Simulation summary

Sn4C3Ge (P-43m) / MACE-MPA-0 (machine-learned potential) / Vickers hardness predicted by an empirical model 5.775 GPa / polycrystalline P-wave velocity 4.920 km/s / transverse elastic wave velocity in the polycrystal 2.462 km/s / ΘD (elastic) 307.1 K
Al4As3Sb (P-43m, #215) / PET-OMat-S (machine-learned potential) / Vickers hardness predicted by an empirical model 5.393 GPa / polycrystalline P-wave velocity 5.403 km/s / transverse elastic wave velocity in the polycrystal 3.086 km/s / ΘD (elastic) 348.5 K
InB3P4 (P-43m) / RPBE+D3 (remark: doubtful) / Vickers hardness predicted by an empirical model 11.35 GPa / polycrystalline P-wave velocity 7.608 km/s / transverse elastic wave velocity in the polycrystal 4.455 km/s / ΘD (elastic) 598.1 K
diamond-cubic Ge / GFN1-xTB (tight binding) / Vickers hardness predicted by an empirical model 5.131 GPa / polycrystalline P-wave velocity 4.818 km/s / transverse elastic wave velocity in the polycrystal 2.621 km/s / ΘD (elastic) 300.2 K; vs measured: Knoop hardness 750 kgf/mm² (25 g load, orientation-dependent), longitudinal speed of sound 5400 m/s, transverse speed of sound 3.18 km/s (298 K, quasi-isotropic), Debye temperature 362 K (below 4 K)
In4PSb3 (P-43m, #215) / optB88-vdW / Vickers hardness predicted by an empirical model 3.009 GPa / polycrystalline P-wave velocity 3.614 km/s / transverse elastic wave velocity in the polycrystal 1.954 km/s / ΘD (elastic) 200.4 K
α-Sn (Fd-3m, #227) / PBEsol / Vickers hardness predicted by an empirical model 3.175 GPa / polycrystalline P-wave velocity 3.482 km/s / transverse elastic wave velocity in the polycrystal 1.927 km/s / ΘD (elastic) 195.7 K; vs measured: Debye temperature 210 K (gray, calorimetric, low-temperature limit); Sn (I41/amd): Vickers hardness 7.2 kgf/mm² (polycrystal, 99.8% Sn, cast), longitudinal speed of sound 3.32 km/s (polycrystal, 295 K), transverse speed of sound 1670 m/s, or 1.67 km/s (298 K, rolled)
diamond cubic Si / SevenNet-0 (machine-learned potential) / Vickers hardness predicted by an empirical model 7.720 GPa / polycrystalline P-wave velocity 8.524 km/s / transverse elastic wave velocity in the polycrystal 4.727 km/s / ΘD (elastic) 573.9 K; vs measured: microindentation hardness 1150 kgf/mm², longitudinal speed of sound 8433 m/s (diamond structure), transverse speed of sound 5.84 km/s (approximate, anisotropic), Debye temperature 625 K (approximate value)
Ga4PSb3 (P-43m, #215) / MACE-MPA-0 (machine-learned potential) / Vickers hardness predicted by an empirical model 4.232 GPa / polycrystalline P-wave velocity 4.203 km/s / transverse elastic wave velocity in the polycrystal 2.336 km/s / ΘD (elastic) 257.3 K
3C-CGe / PET-MAD-S 1.6+D3(BJ) (machine-learned potential) / Vickers hardness predicted by an empirical model 23.05 GPa / polycrystalline P-wave velocity 8.069 km/s / transverse elastic wave velocity in the polycrystal 5.064 km/s / ΘD (elastic) 729.0 K
zinc-blende SnC (F-43m) / PET-MAD-S 1.6+D3(BJ) (machine-learned potential) / Vickers hardness predicted by an empirical model 12.92 GPa / polycrystalline P-wave velocity 6.079 km/s / transverse elastic wave velocity in the polycrystal 3.545 km/s / ΘD (elastic) 465.2 K
zincblende GaP (F-43m, #216) / GFN1-xTB (tight binding) / Vickers hardness predicted by an empirical model 5.910 GPa / polycrystalline P-wave velocity 5.708 km/s / transverse elastic wave velocity in the polycrystal 3.248 km/s / ΘD (elastic) 380.6 K; vs measured: Knoop hardness 9.5 GPa, longitudinal speed of sound 6.32 km/s (298 K), transverse speed of sound 3.75 km/s, Debye temperature 456 K (zincblende)
SiSn7 (P-43m, #215) / PBEsol (remark: doubtful) / Vickers hardness predicted by an empirical model 2.748 GPa / polycrystalline P-wave velocity 3.583 km/s / transverse elastic wave velocity in the polycrystal 1.834 km/s / ΘD (elastic) 190.8 K
luzonite AlAs4Ga3 / MACE-MPA-0 (machine-learned potential) / Vickers hardness predicted by an empirical model 5.081 GPa / polycrystalline P-wave velocity 4.912 km/s / transverse elastic wave velocity in the polycrystal 2.672 km/s / ΘD (elastic) 309.4 K
zincblende AsB / MACE-MPA-0 (machine-learned potential) / Vickers hardness predicted by an empirical model 11.92 GPa / polycrystalline P-wave velocity 7.366 km/s / transverse elastic wave velocity in the polycrystal 3.923 km/s / ΘD (elastic) 543.0 K; vs measured: microindentation hardness 19 GPa, Debye temperature 800 K (zincblende)
C3Ge5 (P-43m, #215) / LDA / Vickers hardness predicted by an empirical model 17.17 GPa / polycrystalline P-wave velocity 7.024 km/s / transverse elastic wave velocity in the polycrystal 4.337 km/s / ΘD (elastic) 595.1 K
zincblende AsGa / GFN1-xTB (tight binding) / Vickers hardness predicted by an empirical model 4.503 GPa / polycrystalline P-wave velocity 4.374 km/s / transverse elastic wave velocity in the polycrystal 2.445 km/s / ΘD (elastic) 280.6 K; vs measured: Knoop hardness 750 kgf/mm² (300 K), longitudinal speed of sound 5.2 km/s (cubic), transverse speed of sound 3.35 km/s (single crystal, 300 K, piezoelectrically active shear mode), Debye temperature 360 K (300 K)
In4N3P (P-43m, #215) / MACE-MPA-0 (machine-learned potential) / Vickers hardness predicted by an empirical model 5.633 GPa / polycrystalline P-wave velocity 5.067 km/s / transverse elastic wave velocity in the polycrystal 2.466 km/s / ΘD (elastic) 314.7 K
GaSb-I / RPBE+D3 / Vickers hardness predicted by an empirical model 4.458 GPa / polycrystalline P-wave velocity 4.040 km/s / transverse elastic wave velocity in the polycrystal 2.342 km/s / ΘD (elastic) 250.3 K; vs measured: microindentation hardness 469 kgf/mm², or 4.6 GPa (zinc blende, 20 g load, PMT-3 microhardness tester), longitudinal speed of sound 4.26 km/s (298 K), transverse speed of sound 2.52 km/s, Debye temperature 269 K
C7Ge (P-43m, #215) / PET-OMat-S (machine-learned potential) / Vickers hardness predicted by an empirical model 43.34 GPa / polycrystalline P-wave velocity 12.39 km/s / transverse elastic wave velocity in the polycrystal 7.979 km/s / ΘD (elastic) 1350 K
Al4P3Sb (P-43m, #215) / GFN1-xTB (tight binding) / Vickers hardness predicted by an empirical model 4.703 GPa / polycrystalline P-wave velocity 6.136 km/s / transverse elastic wave velocity in the polycrystal 3.206 km/s / ΘD (elastic) 380.5 K
AlGaPSb (I-4m2, #119) / PBEsol / Vickers hardness predicted by an empirical model 5.645 GPa / polycrystalline P-wave velocity 5.212 km/s / transverse elastic wave velocity in the polycrystal 2.961 km/s / ΘD (elastic) 338.4 K
AlSb (F-43m) / PET-MAD-S 1.6 (machine-learned potential) / Vickers hardness predicted by an empirical model 3.987 GPa / polycrystalline P-wave velocity 4.543 km/s / transverse elastic wave velocity in the polycrystal 2.514 km/s / ΘD (elastic) 269.7 K; vs measured: Knoop hardness 4 GPa, longitudinal speed of sound 4.85 km/s (298 K), transverse speed of sound 2.84 km/s, Debye temperature 292 K (zincblende, 300 K)
InSb-I / PBEsol / Vickers hardness predicted by an empirical model 3.145 GPa / polycrystalline P-wave velocity 3.533 km/s / transverse elastic wave velocity in the polycrystal 1.913 km/s / ΘD (elastic) 195.2 K; vs measured: Knoop hardness 223 kgf/mm², or 2.19 GPa (zincblende, 300 K), longitudinal speed of sound 3.8 km/s, transverse speed of sound 1.91 km/s (293 K), Debye temperature 202 K
N4Sn3 (I-43d, #220) / PET-OMAD-S+D3(BJ) (machine-learned potential) / Vickers hardness predicted by an empirical model 3.850 GPa; vs measured: N4Sn3 (γ, spinel, Fd-3m): Vickers hardness 11 GPa